HgSbTe$_{2}$ (No. 187) by SevenNet-0 (machine-learned potential) => K$_{0}$ 31 GPa
ordered Cd$_{0.625}$Zn$_{0.375}$Te (No. 8) by PET-OMAD-S (machine-learned potential) => K$_{0}$ 43 GPa
A-type scandium oxide by PET-OMat-S+D3(BJ) (machine-learned potential) => K$_{0}$ 178 GPa [experiment: Sc2O3 (Ia-3): bulk modulus = 189 GPa (powder, equation of state)]
HfPtSi (No. 216) by PET-MAD-S 1.6+D3(BJ) (machine-learned potential) => K$_{0}$ 178 GPa